Calculated properties

PBEsol gives a (10-10) film of AlSiO3 (about 8 Å thick (on the ordered crystal's own axes)) a calculated electronic band gap of 3.66 eV.

r2SCAN predicts that triclinic Ag4B4TeSSe6 (P1) has an electron effective mass m* of 0.32 m_e.

LDA gives monoclinic Sc6GeS5 (C2/m) a DOS within ~0.4 eV of EF of 0.461 states/eV per atom.

HSE06 predicts that a S-on-Br substitution (5-fold site) in tetragonal K2NiBr5 (I4mm) (1 out of 20) has a calculated maximum gap around the Fermi energy of 1.033 eV, a calculated occupied-unoccupied gap of 1.033 eV, a net magnetic moment of the simulation cell (spin only) of 3 μB and a largest local spin magnetic moment μ_spin of 1.153 μB.

r²SCAN+D3(BJ) predicts that a 2D form of trigonal GaTeSiAs (P3m1) (1 ML) has a ΔHf of -0.12 eV atom⁻¹.

PBEsol gives the (110) facet of tetragonal Hf5Mn4Ga (P4/mmm) (6.7-Å-thick slab) a work function Φ of 4.41 eV.

vdW-DF3-opt2 gives Sn substituting for Ge (site 1 of 2) in SrMgRh2Ge2 (P4mm) (1 in 8) a DOS within ~0.4 eV of EF of 0.420 states/eV per atom.

r2SCAN gives neutral B in an interstitial position in cubic CaTl3 (Pm-3m) (cell size N_atoms = 32) a largest host-atom relaxation distance of 0.233 angstrom.

B3LYP predicts that ZrSnS4 (P21) has a calculated maximum gap around the Fermi energy of 1.916 eV and a calculated occupied-unoccupied gap of 1.916 eV.

PET-OMAD-S (machine-learned potential) gives the (110) facet of tetragonal WTiO4 (I4_1md) (4.7-Å-thick slab) a surface energy σ of 1.27 J/m^2.

PBEsol gives a Zn-on-Ge substitution in hexagonal Co6BGe2 (P-62m) (1 out of 6) a DOS within ~0.4 eV of EF of 1.173 states/eV per atom, a spin polarization near EF of -49.05 %, a net magnetic moment of the simulation cell (spin only) of 15.91 μB and a largest local spin magnetic moment μ_spin of 1.107 μB.

HSE06 predicts that Bi substituting for Hf in Ba3Hf2ZrO9 (P-3m1) (1 in 6) has a substitution energy E_sub of 9.32 eV.

HSE06 predicts that neutral interstitial Hf in hexagonal Hf3B2Bi (P6_3/mmc) (36-site supercell, all Δμ = 0 relative to the elemental phases) (remark: doubtful: it includes the strain energy of another functional's geometry) has a formation energy E_f of 5.47 eV.

PBEsol predicts that cubic Cr12AlGaGe2 (Fm-3) has a volume per atom of 11.6 Å3/atom.

r2SCAN predicts that the (101) facet of tetragonal Pd5Zn4Al (P4/mmm) (9.0-Å-thick slab) has a surface energy σ of 1.69 J/m^2.

In the lab, MnRu2Sb (Fm-3m) shows an ordered moment of 4.4 μB (for Mn, neutron diffraction). HSE06 gives Heusler MnRu2Sb a DOS within ~0.4 eV of EF of 0.372 states/eV per atom, a spin polarization near EF of 64.91 % and a largest local spin magnetic moment μ_spin of 4.128 μB.

PET-OMat-S (machine-learned potential) gives the (110) facet of tetragonal Co4CuGa5 (P4/mmm) (6.0-Å-thick slab) a surface energy σ of 1.26 J/m^2.

r2SCAN gives a Mo-on-Cu substitution in tetragonal CuO (P4_2/mmc) (1 out of 16) a substitution energy E_sub of -2.10 eV.

MACE-MPA-0 (machine-learned potential) gives a neutral Ni vacancy in NbCo4Ni (F-43m) (24-atom cell, from the pure elements) a formation energy E_f of 1.94 eV.

PBEsol predicts that an In-on-Fe substitution in tetragonal FePt2Ni (P4/mmm) (1 out of 8) has a substitution energy E_sub of -0.47 eV.

HISS predicts that a Zn-on-Pt substitution in L12 MnPt3 (Pm-3m) (1 out of 24) (remark: doubtful) has a net magnetic moment of the simulation cell (spin only) of 41.12 μB.

rev-vdW-DF2 predicts that a 2D form of rhombohedral Bi2S2Te (R3m) (1 ML) (remark: doubtful) has an E_vac − E_VBM of 6.51 eV.

PET-MAD-S 1.6 (machine-learned potential) gives cubic Cs2NaScH6 (Fm-3m) a Hill shear modulus of 15.76 GPa, a VRH-averaged elastic modulus E of 37.44 GPa, a C11 of 34.35 GPa, a C12 of 12.82 GPa, a C44 of 20.34 GPa and a Hill-averaged Poisson ratio of 0.188.

BEEF-vdW gives a 2D form of ZrTi2Sn2Se10 an E_vac − E_VBM of 5.97 eV.